Simulation summary

1. FeLi2P2S6 [P312, No. 149], (0001) biaxial strain, ε = +0.5%: PBEsol cell parameter a 5.973 Å, lattice parameter c 6.462 Å, density 2.695 g cm⁻³, avg. NN distance r_NN 2.191 Å, d_min(Li–first shell) 2.599 Å, longest Li bond length in the first coordination shell 2.654 Å
2. Li2AuGa [F-43m], at 10 GPa: r2SCAN cell parameter a 5.949 Å, density 8.852 g cm⁻³, avg. NN distance r_NN 2.576 Å, d_min(Ga–first shell) 2.576 Å, longest Ga bond length in the first coordination shell 2.576 Å, ΔV/V_0 -10.45 % [experimental value: Li2AuGa (F-43m) at ambient pressure: a = 6.188 Å (diffraction)]